Computed values

Ru5CoTa2 (space group I4/mmm), at a pressure of 6 GPa by DFT (r2SCAN) => volume 13.8 Å³ per atom
Y2Co2In (space group Immm), on the lattice of Y2Ir2In by HISS => density of electronic states g(E) within roughly 0.2 eV on either side of the Fermi level 0.437 states/eV per atom, near-EF spin polarization -29.29 %, maximum site-projected spin moment 1.797 μB
B2NP (space group P-4m2), -2% uniaxial strain along [001] by HSE03 => theoretical Eg (direct) 1.070 eV
AlLaCu (space group P4/nmm) by r2SCAN+SOC => volume 21.3 Å³ per atom
TaW3 (space group R-3m) by revTPSS => density of electronic states g(E) within roughly 0.4 eV on either side of the Fermi level 0.400 states/eV per atom
Pd3NiRu4Si4 (space group I-42m) by DFT (PBEsol) => volume 13.4 Å³ per atom
MnP-type vanadium monosulfide, -0.5% (001) biaxial strain by DFT (PBEsol) => first-shell S bond distance (max.) 2.470 angstrom, strain perpendicular to the (001) plane 0.441 %
high-pressure clinoenstatite (MgSiO3) (space group C2/c), -2.25% biaxial strain in the (001) plane by DFT (r2SCAN) => volume 9.7 Å³ per atom [experiment: unstrained MgSiO3 (Pbca): volume = 10.40 Å³/atom (diffraction)]
ordered PbS0.8Se0.2 (space group R3m) by DFT (PBEsol) => c44 14.05 GPa
Cd3Ca2Se4Te (space group Cm), uniaxial strain ε = +0.75% along [100] by hybrid DFT (HSE06) => theoretical Eg (direct) 1.963 eV, strain-induced change in total energy 0.328 meV atom⁻¹, uniaxial stress (tension positive) 0.549 GPa
Sn2AgSb (space group R3m) by rev-vdW-DF2 (remark: doubtful: it includes the strain energy of another functional's geometry) => ΔEf 0.08 eV/atom
NaKS (space group P63/mmc) by DFT-LDA (remark: doubtful: it relaxed to a cell whose proportions differ from the given one's by over 8%) => hole effective mass (harmonic mean over directions) 0.630 m0, GH 17.53 GPa, Young's modulus E in the Hill approximation 42.78 GPa, c11 70.82 GPa, c12 25.70 GPa
GaIn5Se3S3 (space group P3m1), +1.5% (0001) biaxial strain by r2SCAN+D3(BJ) => lowest zone-center optical phonon frequency (negative if imaginary) 16.18 cm⁻¹
L10 IrV, applied [110]–[001] shear of +1.8% by DFT (r2SCAN) (remark: without LO-TO splitting) => highest-frequency Γ mode without LO–TO splitting 246 cm⁻¹
ReLi2Br6 (space group R-3) by BEEF-vdW (remark: not the ground state; doubtful) => hole effective mass (harmonic mean over directions) 2.307 m0
ZnTa4GeC2 (space group P-6m2) by rSCAN => volume 14.2 Å³ per atom